{"compound": "ordered Zr0.5Ti0.5Si", "space_group": "Pmc21", "method": "PET-MAD-S 1.6 (machine-learned potential)", "mean atomic volume [Å³ per atom]": 16.4}
{"compound": "LaScTa2O8", "space_group": "Cm", "system": "neutral O vacancy (site 4 of 8), 24-atom cell", "method": "vdW-DF", "calculated largest energy gap near the Fermi level [eV]": 2.413, "calculated gap between the highest occupied and lowest unoccupied levels [eV]": 0.946}
{"compound": "MgGa2O4", "space_group": "R3m", "system": "V(Mg) (q = 0) center (4-fold site), 28-atom simulation cell", "method": "PBEsol", "total spin magnetic moment of the cell [μB]": 2, "largest atomic spin magnetic moment [μB]": 0.450}
{"compound": "ordered Ta0.5Nb0.5Ru", "space_group": "P4/mmm", "system": "(110) surface plane, thickness t = 8.6 Å", "method": "PBEsol", "surface energy [J m-2]": 2.65}
{"compound": "ScInO3", "space_group": "R3c", "method": "LDA", "effective mass of electrons [m0]": 0.40}
{"compound": "orthorhombic NiSi", "space_group": "Pnma", "system": "(001) surface plane, thickness t = 8.3 Å", "method": "PBE", "surface energy [J m-2]": 1.88}
{"compound": "KI", "space_group": "Fm-3m", "method": "PBE0", "calculated VBM–CBM gap [eV]": 5.66, "observed": "band gap 6.07 eV (NaCl structure)"}
{"compound": "vacancy-ordered double perovskite Rb2TeBr6", "space_group": "Fm-3m", "system": "Cs substituting for Rb, 1 in 8", "method": "r2SCAN", "substitutional energy [eV]": -0.25}
{"compound": "willemite-II Si3N4", "space_group": "I-43d", "system": "C substituting for N, 1 in 16", "method": "PBE", "substitutional energy [eV]": 2.97}
{"compound": "Al2PAs", "space_group": "P3m1", "method": "MACE-MPA-0 (machine-learned potential)", "mean atomic volume [Å³ per atom]": 22.1}
{"compound": "ZnTe", "space_group": "F-43m", "system": "(110) surface, 13.1 Å film", "method": "PBE0@PBE", "calculated VBM–CBM gap [eV]": 3.06, "observed": "bulk ZnTe (F-43m): band gap 2.26 eV (298 K)"}
{"compound": "In2Ga2As3Sb", "space_group": "R3m", "system": "(11-20) surface, 8.5 Å film", "method": "r2SCAN", "remark": "doubtful: it includes the strain energy of another functional's geometry", "surface energy [J m-2]": 0.54}
{"compound": "SbSI", "space_group": "Pnma", "system": "I(S) (q = 0) center, 24-atom cell, chemical potentials of the pure elements", "method": "LDA", "remark": "doubtful: it includes the strain energy of another functional's geometry", "formation energy [eV]": 0.86}
{"compound": "Sr6AlGaN6", "space_group": "P-6", "method": "r2SCAN", "θ_D^el [K]": 371.1}
{"compound": "1T-TiTe2", "system": "2D sheet, 2-layer", "method": "r2SCAN+D3(BJ)-ATM", "cleavage energy [J m-2]": 0.35}
{"compound": "In2Ga4P3Sb3", "space_group": "Pmm2", "system": "Cd substituting for In, 1 in 4", "method": "MACE-MPA-0 (machine-learned potential)", "substitutional energy [eV]": 0.17}
{"compound": "Hf2SnS6", "system": "2D sheet", "method": "PBEsol", "effective mass of electrons [m0]": 0.46}
{"compound": "LaRu2P2", "space_group": "I4/mmm", "method": "r2SCAN", "lattice parameter a [angstrom]": 4.025, "lattice parameter c [angstrom]": 10.96, "observed": "a = 4.025, c = 10.662 Å (ThCr2Si2-type tetragonal, powder X-ray diffraction)"}
{"compound": "Cr", "space_group": "Im-3m", "method": "optB86b-vdW", "density of electronic states g(E) within roughly 0.4 eV on either side of the Fermi level [states/eV per atom]": 0.800}
{"compound": "Si6CGe5", "space_group": "Cm", "system": "Ga(Si) center (site 3 of 6), 1/18 substitution", "method": "PBE", "remark": "doubtful: it includes the strain energy of another functional's geometry", "substitutional energy [eV]": 0.16}
{"compound": "TaNbP2", "space_group": "Pmm2", "system": "(010) surface, 5.0 Å film", "method": "r2SCAN", "surface energy [J m-2]": 2.83}
{"compound": "LaYO3", "space_group": "P3m1", "system": "(11-20) surface plane, thickness t = 5.7 Å", "method": "PBE", "remark": "doubtful: it includes the strain energy of another functional's geometry", "surface energy [J m-2]": 1.11}
{"compound": "RuIr", "space_group": "P-6m2", "system": "(11-20) surface, 8.2 Å film", "method": "MACE-MPA-0 (machine-learned potential)", "surface energy [J m-2]": 3.12}
{"compound": "zinc blende CuBr", "system": "(110) surface plane, thickness t = 8.1 Å", "method": "PBEsol+D3(BJ)", "E_vac − E_CBM [eV]": 3.76}
{"compound": "LaYCl6", "space_group": "P-6", "method": "PET-OMAD-S+D3(BJ) (machine-learned potential)", "highest phonon frequency at q = 0 for the cell used in the calculation [cm^-1]": 256.2}
{"compound": "SrSi2", "space_group": "R-3m", "system": "(11-20) surface, 9.7 Å film", "method": "PBE", "density of electronic states g(E) within roughly 0.2 eV on either side of the Fermi level [states/eV per atom]": 0.495}
{"compound": "KRbMg4As2S2", "space_group": "C222", "method": "HSE06", "remark": "doubtful: it includes the strain energy of another functional's geometry", "mixing enthalpy with respect to I-4m2 RbMg2AsS and I-4m2 KMg2AsS [meV per atom]": 1.582}
{"compound": "CrAlO2Cl2", "space_group": "Pmm2", "system": "sheet, 2 layers", "method": "r2SCAN", "largest atomic spin magnetic moment [μB]": 2.897}
{"compound": "WGeSi", "space_group": "I4mm", "method": "PET-OMat-S (machine-learned potential)", "modulus of rigidity (Hill average) [GPa]": 138.2, "Young's modulus E in the Hill approximation [GPa]": 333.1, "elastic modulus C11 [GPa]": 325.9, "elastic modulus C12 [GPa]": 136.8, "elastic modulus C13 [GPa]": 91.96, "elastic modulus C33 [GPa]": 404.0}
{"compound": "IrSbS", "space_group": "Pmn21", "method": "PET-MAD-S 1.6 (machine-learned potential)", "mean atomic volume [Å³ per atom]": 19.5, "observed": "IrSbS (Pca21): volume 18.23 Å³/atom (diffraction)"}
{"compound": "ordered SnS1.5Te0.5", "space_group": "Ima2", "system": "Sb(Sn) center (next to 4 S and 2 Te), 1/8 substitution", "method": "LDA", "remark": "doubtful", "total spin magnetic moment of the cell [μB]": 0.001, "largest atomic spin magnetic moment [μB]": 0.000}
{"compound": "WVO4", "space_group": "Cmmm", "system": "(100) surface plane, thickness t = 6.6 Å", "method": "r2SCAN", "remark": "not the ground state; doubtful: it includes the strain energy of another functional's geometry", "surface energy [J m-2]": 1.05}